DFT results

Task: estimate the MACE-MPA-0 (machine-learned potential) result for Ga4PAs3 (R3m).
Answer: mean atomic volume 23 Å³/atom

Q: What does PBEsol+U give for B-niobia (C2/c)?
A: The mean atomic volume is 12 Å³/atom.
In the lab, it shows a volume of 11.91 Å³/atom (diffraction).

Q: What does r2SCAN meta-GGA give for Al2InGaSe6 (P-3m1)?
A: The formation enthalpy is -0.7 eV atom⁻¹.

Q: What does CHGNet 0.3.0 (machine-learned potential) give for HfZr3O8 (C2/m) (ε_[010] = -3%, uniaxial)?
A: The elastic strain energy is 10.37 meV per atom and the uniaxial stress σ (positive in tension) is -8.413 GPa.